Simulation summary

DFT-r2SCAN run on NaCu3Te2 in R-3m (remark: doubtful: this method may have relaxed the cell to another structure than the given one) finished: lattice constant a = 4.247 Å, length of lattice vector c = 23.73 Å, crystal density = 6.301 g/cm³, average nearest-neighbour interatomic distance = 2.704 Å
DFT-HSE06 run on CsYHgSe3 in Cmcm, +0.75% [010] uniaxial strain finished: lattice constant a = 4.270 Å, b-axis lattice constant = 16.39 Å, length of lattice vector c = 11.09 Å, crystal density = 5.642 g/cm³, average nearest-neighbour interatomic distance = 2.855 Å, shortest bond length from Cs to its first coordination sphere = 3.703 Å; vs expt.: CsYHgSe3 (Cmcm): a = 4.223, b = 15.839, c = 10.997 Å (153 K, diffraction, on the paper's own axes); unstrained CsYHgSe3 (orthorhombic, Cmcm): density = 5.954 g/cm³ (calculated from X-ray cell)
DFT-r2SCAN run on Zn7S2Te5 in R3m finished: lattice constant a = 4.190 Å, length of lattice vector c = 71.69 Å, crystal density = 5.301 g/cm³, average nearest-neighbour interatomic distance = 2.510 Å
DFT-r2SCAN run on tetragonal Zn3P2, +1.2% [001] uniaxial strain finished: lattice constant a = 8.005 Å, length of lattice vector c = 11.45 Å, crystal density = 4.672 g/cm³, average nearest-neighbour interatomic distance = 2.343 Å, shortest bond length from P to its first coordination sphere = 2.314 Å, first-shell P bond distance (max.) = 2.599 Å; vs expt.: unstrained Zn3P2 (P42/nmc): density = 4.55 g/cm³ (288 to 298 K); unstrained Zn3P2 (Zn3P2 type, P42/nmc): a = 8.11, c = 11.47 Å
DFT-r2SCAN run on blue gold (AuIn2), +1.5% [111] uniaxial strain finished: lattice constant a = 6.582 Å, crystal density = 9.941 g/cm³, average nearest-neighbour interatomic distance = 2.845 Å, shortest bond length from In to its first coordination sphere = 2.845 Å, first-shell In bond distance (max.) = 2.866 Å, mean strain normal to the load axis = -0.614 %; vs expt.: unstrained AuIn2 (Fm-3m): density = 10.3 g/cm³; unstrained AuIn2 (fluorite type, Fm-3m): a = 6.515 Å
DFT-r2SCAN run on GeSiO4 in P-421m finished: lattice constant a = 4.295 Å, length of lattice vector c = 5.561 Å, crystal density = 5.332 g/cm³, average nearest-neighbour interatomic distance = 1.790 Å, shortest bond length from O to its first coordination sphere = 1.774 Å, first-shell O bond distance (max.) = 1.886 Å
DFT-r2SCAN run on Ba2Lu2O5 in Ima2 finished: lattice constant a = 16.57 Å, b-axis lattice constant = 6.325 Å, length of lattice vector c = 6.143 Å, crystal density = 7.270 g/cm³, average nearest-neighbour interatomic distance = 2.256 Å, shortest bond length from Ba to its first coordination sphere = 2.660 Å
DFT-PBEsol run on PdF2-type NiF2 in Pa-3, spins parallel finished: lattice constant a = 4.921 Å, crystal density = 5.391 g/cm³, average nearest-neighbour interatomic distance = 2.011 Å; vs expt.: NiF2 (P42/mnm): density = 4.72 g/cm³ (pycnometry in benzene)
DFT-HSE06 run on SrPb5Te6 in C2/m, (001) biaxial strain, ε = -1.5% finished: lattice constant a = 7.906 Å, b-axis lattice constant = 13.70 Å, length of lattice vector c = 8.124 Å, crystal density = 7.540 g/cm³, average nearest-neighbour interatomic distance = 3.241 Å, shortest bond length from Sr to its first coordination sphere = 3.291 Å
rev-vdW-DF2 run on N in P-1, -1.5% [010] uniaxial strain finished: lattice constant a = 3.975 Å, b-axis lattice constant = 3.888 Å, length of lattice vector c = 5.257 Å, crystal density = 1.145 g/cm³, average nearest-neighbour interatomic distance = 1.111 Å, shortest bond length from N to its first coordination sphere = 1.111 Å; vs expt.: unstrained N2 (solid): density = 1.03 g/cm³
DFT-r2SCAN run on Sn2Ge5Te7 in R-3m, +2% uniaxial strain along [0001] finished: lattice constant a = 4.271 Å, length of lattice vector c = 75.44 Å, crystal density = 6.245 g/cm³, average nearest-neighbour interatomic distance = 3.029 Å, shortest bond length from Ge to its first coordination sphere = 3.004 Å, first-shell Ge bond distance (max.) = 3.012 Å
DFT-r2SCAN run on Sc2CuGa3 in P3m1 finished: lattice constant a = 4.216 Å, length of lattice vector c = 6.696 Å, crystal density = 5.841 g/cm³, average nearest-neighbour interatomic distance = 2.597 Å
DFT-HSE06 run on Zr3SiO8 in I-42m finished: lattice constant a = 4.952 Å, length of lattice vector c = 10.42 Å, crystal density = 5.588 g/cm³, average nearest-neighbour interatomic distance = 1.882 Å
DFT-r2SCAN run on Ca4Cu3Zn in Pmm2 finished: lattice constant a = 4.234 Å, b-axis lattice constant = 4.266 Å, length of lattice vector c = 10.80 Å, crystal density = 3.545 g/cm³, average nearest-neighbour interatomic distance = 2.749 Å
DFT-PBEsol run on CoPtNi2Al4 in I4mm finished: lattice constant a = 4.034 Å, length of lattice vector c = 12.11 Å, crystal density = 8.080 g/cm³, average nearest-neighbour interatomic distance = 2.482 Å
DFT-HSE06 run on Ba2AlNbO6 in Fm-3m finished: lattice constant a = 7.946 Å, crystal density = 6.493 g/cm³, average nearest-neighbour interatomic distance = 2.144 Å